With DFT-PBEsol, we obtain for a (001)-oriented surface of strontium copper oxide (Sr2CuO3) (Immm) (6.3 Å thick film) a mean nearest-neighbour distance of 2.132 Å, a slab thickness between the outermost nuclei of 3.852 Å and a minimum interatomic distance of 1.926 Å.
With optB88-vdW, we obtain for a (100)-oriented surface of hafnium zirconium titanium nitride (HfZrTi2N2) (Cmmm) (10.4 Å thick film) a density of states N(E) averaged over approximately EF ± 0.2 eV of 0.655 states/eV per atom.
Calculations on an isolated sheet of α-SnSe (Pnma) (thickness of 4 layers) with DFT-PBE yield an E_vac − E_CBM of 3.59 eV. As measured, SnSe (orthorhombic (GeS-type, Pnma)) has an electron affinity of 4.03 eV ((100) face, photoemission plus optical absorption).
Calculations on Li_Cu in Na-Cu compound NaCu2 (Fd-3m) (1 out of 16) with DFT-r2SCAN yield a cell parameter a of 7.193 Å, a mean distance between the dopant and its 6 nearest neighbours of 2.623 Å and a volume change per atom of 1.725 %.
Calculations on a neutral N vacancy (next to 1 Ga and 3 In) in InGaN2 (P3m1) (32-atom cell, from the pure elements) with DFT-PBEsol yield a defect formation enthalpy ΔHf of 1.63 eV.
Calculations on lanthanum copper silicide (La2CuSi) (P4/mmm) with DFT-PBE yield a density of states N(E) averaged over approximately EF ± 0.2 eV of 0.767 states/eV per atom.
Calculations on an isolated sheet of HfSnS2Se2 (Cm) (thickness of 2 layers) with PBE+D3(BJ) yield a density of states N(E) averaged over approximately EF ± 0.2 eV of 0.169 states/eV per atom.
Calculations on a (100)-oriented surface of tungsten molybdenum silicide (W2MoSi6) (Fmmm) (6.8 Å thick film) with DFT-r2SCAN yield a specific surface energy of 2.38 J/m2.
Calculations on V_O⁰ (site 1 of 6) in magnesium zinc oxide (MgZn5O6) (P3m1) (36-atom simulation cell) with DFT-PBEsol yield an average outward displacement of the defect's nearest neighbors of -0.216 Å and a greatest distance moved by any host atom of 0.311 Å.
Calculations on the (111) surface of L12 Ni3Fe (Pm-3m) (4.0 Å film) with DFT-PBEsol yield a specific surface energy of 2.38 J/m2.
With DFT-PBEsol, we obtain for the (101) surface of ThCr2Si2-type LaCo2P2 (I4/mmm) (10.6 Å film) a net magnetic moment μ of 0.00 Bohr magnetons per atom.
With DFT-HSE06, we obtain for the (010) orthorhombic InS surface (16.0 Å thick film) a calculated E_gap of 0.00 eV. Experimentally, bulk InS (Pnnm) has a band gap of 1.9 eV (single crystal, 300 K, optical measurements).